Computed values

When CoFe (Pm-3m) is measured, the volume is 11.66 Å³/atom (diffraction). We ran EAM (force field) on CoFe (Pm-3m) and found that its volume is 11.4 Å^3/atom.

We ran DFT-PBEsol on MnPdTe₂ (P3̄m1, No. 164) (-0.5% uniaxial strain along [0001]) and found that its volume is 21.0 Å^3/atom.